- (010) N5NbTi2Zr2 surface (Immm, No. 71), 6.6 Å film: PBEsol work function 2.65 eV
- (001) iridium monosilicide surface (P213, No. 198), 7.1 Å film: PBEsol work function 4.79 eV [measured: IrSi (Pnma): work function = 5.08 eV (photoemission in UHV)]
- (100) AgCu2Sn surface (Pmn21, No. 31), 4.4 Å film: PBE work function 4.60 eV
- (110) Mo2TaW surface (Fm-3m, No. 225), 6.7 Å film: PBEsol work function 4.77 eV
- (110) bcc indium metal surface, 13.2 Å film: LDA work function 4.17 eV [measured: In (I4/mmm): work function = 4.12 eV]
- (100) Hg2Rb surface (Imma, No. 74), 5.3 Å film: PBE work function 1.66 eV
- (111) fluorite-type cobalt disilicide surface (Fm-3m, No. 225), 9.2 Å film: PBE work function 5.19 eV [measured: CoSi2 (Fm-3m): work function = 4.4 eV]
- (110) GeSiW surface (P4/mmm, No. 123), 9.2 Å film: PBEsol work function 4.50 eV
- (110) rock-salt nickel monoxide surface, 8.6 Å film: rev-vdW-DF2 (remark: doubtful) work function 5.12 eV [measured: NiO (NaCl type, Fm-3m): work function = 5.55 eV]
- (001) palladium surface (Fd-3m, No. 227), 8.4 Å film: PBEsol work function 5.04 eV [measured: Pd (Fm-3m): work function = 5 eV (polycrystal, preferred literature value)]
- (010) MnP-type PdSn surface, 7.9 Å film: LDA work function 4.59 eV
- (110) ordered W0.5Mo0.5Si2 surface (C2/m, No. 12), 6.0 Å film: PBE work function 4.93 eV
- BiBr2CrS2 (Pmm2, No. 25), 2D sheet, 2 layers: vdW-DF2 (remark: doubtful) work function 6.40 eV
- (0001) δ-Al3Pd2 surface, 15.7 Å film: PBE work function 4.31 eV
- nickel monosilicide, (001) thin film, about 14 Å thick, with Pt for the outermost Ni: r²SCAN work function 4.75 eV
- (110) fct CoPt surface, 9.5 Å film: r²SCAN work function 5.02 eV
- Co3Cu2 (Immm), (001) surface, 6.3 Å film: r²SCAN work function 4.53 eV
- CuO2Sn (P4mm, No. 99), 2D sheet, 2 layers: PBEsol+D3 (remark: doubtful) work function 5.10 eV
- (100) Ni3Pd2 surface (C2/m, No. 12), 11.2 Å film: PBE work function 4.84 eV
- In2AlP2Sb (I4mm), (100) surface, 5.6 Å film: r²SCAN work function 4.42 eV
- boron monoarsenide (P63/mmc, No. 194), 2D sheet, 3 layers: LDA (remark: doubtful) work function 5.18 eV
- (110) tetragonal tin monophosphide surface, 5.4 Å film: PBEsol+D3 work function 4.66 eV
- B19 TiPt (Pmma), (100) surface, 6.9 Å film: PBEsol work function 4.21 eV
- (10-10) In2Sr surface (P63/mmc, No. 194), 8.7 Å film: RPBE+D3 work function 4.08 eV
- (0001) Fe3Sn surface (P63/mmc, No. 194), 8.5 Å film: r²SCAN work function 4.57 eV
- (100) FeB-type titanium monosilicide surface, 9.7 Å film: PBEsol work function 3.02 eV
- (11-20) MnN2Na2 surface (P-3m1, No. 164), 8.9 Å film: r²SCAN (remark: doubtful) work function 2.00 eV
- (110) MoPt2-type Ni2V surface, 10.2 Å film: PBEsol work function 4.99 eV
- (110) FeHfTi2 surface (P4/mmm, No. 123), 8.4 Å film: PBE (remark: doubtful) work function 4.08 eV
- (0001) C40 tantalum disilicide surface (P6222, No. 180), 11.0 Å film: PBE work function 4.20 eV [measured: TaSi2 (P6222): work function = 4.71 eV (298 K)]
- (010) MoTa surface (Cmmm, No. 65), 9.3 Å film: PBE work function 4.64 eV
- (11-20) CoNiSi4 surface (R-3m, No. 166), 5.7 Å film: PBEsol work function 4.94 eV